Computed values

chromium(III) oxide chloride, ultrathin sheet, +1% uniaxial strain in its plane, at right angles to a shortest lattice vector by LAK → maximum atom-resolved spin moment 2.912 μB
CoFCl (P2₁/m, no. 11), spins parallel by DFT (LDA) → maximum atom-resolved spin moment 2.494 μB
CrZn (P4/nmm, no. 129), spins up-up-down-down by rMS-RPBEl → maximum atom-resolved spin moment 0.000 μB, ΔE relative to the FM-initialised state 0.000 meV per Cr atom
TaMnSe₅ (P2₁/m, no. 11) by HSE12s (remark: not the ground state) → maximum atom-resolved spin moment 4.248 μB
BaFePtO₆ (P3̄1c, no. 163), spins alternating (0001) planes by rSCAN → maximum atom-resolved spin moment 2.319 μB
Ag₄Fe₂Sn₂Se₇S (Pm, no. 6), at 4 GPa by r2SCAN+rVV10 → maximum atom-resolved spin moment 3.316 μB
rutile manganese(IV) oxide by SCAN → maximum atom-resolved spin moment 2.601 μB [experiment: ordered moment = 2.34 μB (rutile, for Mn, neutron scattering)]
MnAlSbS (R3m, no. 160) by SCAN (remark: not the ground state) → maximum atom-resolved spin moment 4.451 μB